Calculated properties

At the r²SCAN+U level, NiSn(SO4)2 [C2/m] shows a site-averaged Ni spin moment (incl. induced contributions) of 2 μ_B.

At the r²SCAN+rVV10 level, La3ScSe4 [Cmmm] shows a mean atomic volume of 26.1 Å^3/atom.

At the r²SCAN+rVV10 level, Cs2SiP2 [Ibam] shows a principal component of the electric field gradient at the phosphorus site of 6.40 ×10²¹ V/m² and a phosphorus electric field gradient (EFG) asymmetry parameter of 0.80.

According to r²SCAN, NaBa2PuO6 [Fm-3m] has a DOS effective mass md* of the conduction band of 24 m_0, a Nc at 300 K of 2.9e+21 cm^-3, an energy difference from the first conduction band to the next with the same spin of 0.00 eV, a valence-band hole effective mass of 11 m_0, a valence band DOS mass of 18 m_0 and a NV (300 K) of 1.9e+21 cm^-3.

According to r²SCAN, maucherite (Ni11As8) has a ħω_p (intraband, unscreened) of 1.90 eV, a lowest principal unscreened plasma frequency of 1.09 eV, a lowest-energy plasmon of 20.14 eV, a −Re(ε)/Im(ε) at a wavelength of 633 nm of 0.24, a percentage of solar radiation absorbed by an opaque slab of 40 % and a T_lum (film thickness 10 nm) of 27 %.

At the r²SCAN level, Sc3Cu2Ga [P4/mmm] shows an absorptive part of the interband relative permittivity at 0.5 eV of 55, an absorptive part of the interband relative permittivity at 0.75 eV of 24, an absorptive part of the interband relative permittivity at 1 eV of 18, an absorptive part of the interband relative permittivity at 1.25 eV of 17, an absorptive part of the interband relative permittivity at 1.5 eV of 16 and an absorptive part of the interband relative permittivity at 2 eV of 15.

According to r²SCAN+U, Pb2Cu3B4O11 [P2/c] has a mean atomic volume of 11.8 Å^3/atom. When it is measured, the volume is 11.62 Å³/atom (153 K, diffraction).

At the r²SCAN level, Mg3Ni4Sn2 [P-3m1] shows a mean ε2 over 800–2500 nm (interband only, no Drude term) of 19.